DFT results

In2AlGa2P4As in Cm; DFT (PBEsol) (remark: doubtful); average electronic part of the relative permittivity 10.97; n_avg (long-wavelength limit, mean over directions) 3.312
ordered Hf0.25Zr0.5Ti0.25O2 in No. 44; DFT (PBEsol); lowest ω_opt(Γ) (< 0 if imaginary) 51.97 1/cm; mean phonon thermal conductivity κph at a temperature of 300 K 5.281 W m-1 K-1; isotopically pure lattice thermal conductivity κ_pure at 300 K, averaged over x, y and z 5.300 W m-1 K-1
hexagonal CoS; DFT (PBEsol); formation energy from the elements -0.4 eV atom⁻¹ [experiment: formation enthalpy -19.8 kcal/mol (β, 298 K)]
BMg2Pt6 in No. 225; r2SCAN meta-GGA; electron-phonon mass enhancement parameter λ 0.224; mean free path of electrons at 300 K 8.997 nm
IO3Rb in No. 161; DFT (PBEsol) (remark: doubtful: it relaxed to a cell whose proportions differ from the given one's by over 8%); static dielectric constant ε0 9
AuCCrLu2 in No. 123, at 4 GPa; SevenNet-0 (machine-learned potential) (remark: without LO-TO splitting); maximum zone-center phonon frequency (no LO-TO splitting) 625 1/cm
NbV3S10 in Pm; HSE06+D3(BJ); calculated VBM–CBM gap 0.7 eV
thortveitite-type Sc2Ge2O7 in C2/m, -1.5% biaxial strain in the (100) plane; r2SCAN meta-GGA; atomic volume 12 Å3/atom
Cu3AsSe2S2 in Cmm2; HSE12; atomic volume 20 Å3/atom
SrCaSb4 in P-1; r2SCAN meta-GGA; atomic volume 31 Å3/atom
C4Ti4W in No. 87; PET-OMat-S (machine-learned potential); modulus of rigidity (Hill average) 149.5 GPa; Young's modulus (Voigt–Reuss–Hill average) 367.7 GPa; elastic constant C11 450.6 GPa; elastic constant C12 112.8 GPa; elastic constant C13 121.0 GPa; elastic constant C33 427.4 GPa
Cl6Cs2KY in No. 225, on the lattice of Cs2KScCl6; DFT (PBEsol); calculated min. direct gap 5.139 eV
AgF4Mg in No. 14; SevenNet-l3i5 (machine-learned potential); lowest ω_opt(Γ) (< 0 if imaginary) 58.65 1/cm
Al2Cu2Pt in No. 156; AM05; electronic density of states near the Fermi level (within about 0.2 eV) 0.319 states/eV per atom
CsHO in No. 36; GW (G₀W₀@HSE06); calculated VBM–CBM gap 6.6 eV
InRh2Zn in No. 123, on the lattice of Rh2ZnAl; r2SCAN meta-GGA; lowest ω_opt(Γ) (< 0 if imaginary) 170.0 1/cm
CaSnTe2 in No. 123, -4.5% biaxial strain in the (001) plane; DFT-LDA; calculated VBM–CBM gap 0.0 eV
CuRbTe in No. 194, on the lattice of KCuTe; HSE06 hybrid DFT; calculated VBM–CBM gap 1.9 eV
Nb10SnPb in C2/m, -2.25% uniaxial strain along [100]; r²SCAN+SOC; electronic density of states near the Fermi level (within about 0.4 eV) 0.789 states/eV per atom; E_strained − E_unstrained 3.909 meV per atom; uniaxial stress (+ tensile, − compressive) -3.107 GPa
AsBa3Be3H3P2 in No. 146; r2SCAN meta-GGA; atomic volume 18 Å3/atom
β-GaSe in No. 194, at 1 GPa; DFT-LDA; calculated VBM–CBM gap 0.7 eV [experiment: GaSe (hexagonal, P63/mmc) at ambient pressure: band gap 2.09 eV]
Ca3OSi in No. 74, +2% biaxial strain in the (001) plane; DFT (PBEsol); E_strained − E_unstrained 7.007 meV per atom; avg. in-plane stress (+ = tension) 2.700 GPa
thortveitite (Sc2Si2O7) in C2/m, at 6 GPa; PET-MAD-S 1.6+D3(BJ) (machine-learned potential); atomic volume 11 Å3/atom [experiment: Sc2Si2O7 (C2/m) at ambient pressure: volume 11.47 Å³/atom (diffraction)]
B3 BeSe, +3% shear strain between [001] and [110]; GFN1-xTB (tight binding); E_strained − E_unstrained 4.194 meV per atom; shearing stress 2.635 GPa